Calculated properties

formula, symmetry, observed, method, volume per atom [Å^3/atom]
half-Heusler CaAuBi, -, volume = 26.80 Å³/atom (diffraction), r²SCAN+rVV10, 27
La3Nb2N6, "I4/mmm, #139", "volume = 15.17 Å³/atom (155 K, diffraction)", r2SCAN, 15
Zr2WTc, "Fm-3m, #225", -, r²SCAN+rVV10, 18
double perovskite Nd2MgTiO6, -, -, r2SCAN, 12
La2CuNbO6, "P2_1/c, #14", -, r2SCAN, 14
TaIr, "Pmma, #51", volume = 15.47 Å³/atom (diffraction), r2SCAN, 16
RbBiRh2O6, "R-3, #148", -, PBEsol, 17
CdTeO4, "P2/c, #13", -, r²SCAN+rVV10, 13
CaPd2In, Fm-3m, -, PBE, 20
ZrNF, "R-3m, #166", -, vdW-DF3-opt2, 12
LaAuBi, "P6_3/mmc, #194", -, PBE, 28
Ce2BCN, "Cmcm, #63", -, r²SCAN+rVV10, 14
TlSi2P3, "P-4m2, #115", -, r²SCAN+rVV10, 21
ZrMoRu2, "I4/mmm, #139", -, r²SCAN+rVV10, 16
NaSi3BO8, "P-1, #2", volume = 11.33 Å³/atom (diffraction), PBEsol, 11
LiHfGe, "P4/nmm, #129", -, PBE, 17